Compound  Symmetry  System  observed  Method  Remark  Result
rhombohedral HgSeTeZn(11-20) surface  R3m  8.6-Å-thick slab  -  PET-MAD-S 1.6+D3(BJ) (machine-learned potential)  -  surface energy per unit area 0.3 J/m2
tetragonal FeGe<sub>2</sub> (iron digermanide)  I4/mcm  (101) surface plane, 5.6-Å-thick slab  -  PBEsol  not the ground state  electron work function 4.5 eV
S<sub>2</sub>TiV  -  slab cut parallel to the (010) plane, ca. 12 Å thick, in the ordered crystal's own setting  -  PBEsol  -  electron work function 3.0 eV
orthorhombic B<sub>4</sub>HfMg  Immm  -  -  r2SCAN  doubtful: it includes the strain energy of another functional's geometry  mixing energy relative to MgB<sub>2</sub> and HfB<sub>2</sub> in the P6/mmm structure 55.40 meV atom⁻¹
rhombohedral CHf<sub>4</sub>N<sub>3</sub>(11-20) surface  R-3m  6.4-Å-thick slab  -  r2SCAN  -  computed bandgap 0.0 eV
rhombohedral AlInO<sub>3</sub>  R3c  -  -  PBEsol  -  formation enthalpy -2.3 eV/atom
rhombohedral ScAlO<sub>3</sub> (scandium aluminate)  R32  neutral Vac<sub>Al</sub>, 40-atom cell, μ<sub>i</sub> = μ<sub>i</sub>(pure element)  -  WC  doubtful: it includes the strain energy of another functional's geometry  E<sub>form</sub> 12.1 eV
orthorhombic Sb<sub>2</sub>Se<sub>3</sub> (antimony triselenide)  Pnma  isolated sheet, 2 layers thick  Sb2Se3 (Pnma): electron affinity = 4.15 eV  r2SCAN+D3(BJ)  -  conduction band minimum below the vacuum level 4.2 eV
cubic Al<sub>4</sub>In<sub>3</sub>Sr<sub>11</sub>  Fm-3m  neutral Vac<sub>Sr</sub> (14-fold site), 36-atom cell, μ<sub>i</sub> = μ<sub>i</sub>(pure element)  -  SevenNet-l3i5 (machine-learned potential)  -  E<sub>form</sub> 0.9 eV
rhombohedral AlInSb<sub>2</sub>  R3m  Pb<sub>Al</sub>, sublattice concentration 1/7  -  r2SCAN  doubtful: it includes the strain energy of another functional's geometry  energy of substitution 1.0 eV
fcc zirconium  -  -  Zr (Im-3m): volume = 23.72 Å³/atom (diffraction)  MEAM (force field)  -  volume per atom 23 Å^3/atom
rhombohedral InO<sub>4</sub>ScZn  R3m  -  -  r2SCAN  -  computed largest eigenvalue gap in the neighborhood of the Fermi level 2.284 eV; computed E<sub>gap</sub> (HOMO-LUMO) 2.284 eV